We ran PBE0@PBE on 6H-SiC in P63mc (+3% uniaxial strain along [0001], other dimensions held) and found that its theoretical E_gap is 3.44 eV. As measured, unstrained SiC (6H, P63mc) has a band gap of 2.9 eV. When fluorite CaF₂ (+1% biaxial strain in the (111) plane) is calculated with PBEsol, the lattice parameter a is 5.446 angstrom, the D_calc is 3.212 g cm⁻³, the nearest-neighbor distance averaged over all atoms is 2.336 angstrom, the shortest Ca–X distance (X in the first shell) is 2.336 angstrom, the distance from Ca to its farthest first-shell neighbor is 2.365 angstrom and the (111) out-of-plane strain is -0.965 %. Measurements on unstrained CaF2 (CaF2 type, Fm-3m) find a density of 3.18 g/cm³. Measurements on unstrained CaF2 (Fm-3m) find a = 5.451 Å. When CsCl-type GaRu is calculated with PBEsol, the C44 is 124.7 GPa, the Voigt-Reuss-Hill Poisson ratio ν_VRH is 0.304, the polycrystalline longitudinal sound velocity is 5.870 km s⁻¹, the polycrystalline shear wave velocity is 3.117 km s⁻¹ and the Debye temperature (elastic) is 436.9 K. When VWC₂ in P3̄m1, trigonal is calculated with r2SCAN, the density of states within about 0.2 eV of the Fermi energy is 0.631 states/eV per atom, the average band velocity magnitude at EF is 3.441 10⁵ m/s, the GH is 215.1 GPa, the Young's modulus (Voigt–Reuss–Hill average) is 532.1 GPa, the C11 is 559.0 GPa and the C12 is 128.2 GPa. When cubic SnNb₃ is calculated with PBEsol, the ΔHf is -0.22 eV/atom. Experiment gives NbSn0.3333 (alloy, Pm-3n) a formation enthalpy of -21.59 kJ/mol, or -0.1678 eV/atom (298 K, Knudsen effusion mass spectrometry at high temperature). We ran PBEsol on NaSbF₆ in Fm3̄m, cubic (-1.5% uniaxial strain along [111]) and found that its volume is 18.3 A^3/atom. Experiment gives unstrained NaSbF6 (Fm-3m) a volume of 17.13 Å³/atom (diffraction). When NbCuRhAl in P4mm is calculated with PBEsol, the density of states within about 0.2 eV of the Fermi energy is 0.623 states/eV per atom, the average band velocity magnitude at EF is 4.050 10⁵ m/s, the GH is 92.57 GPa, the Young's modulus (Voigt–Reuss–Hill average) is 238.8 GPa, the C11 is 295.4 GPa and the C12 is 133.2 GPa. When GaAlScN₃ in P3m1, trigonal is calculated with PBEsol, the electron band mass is 0.46 m0.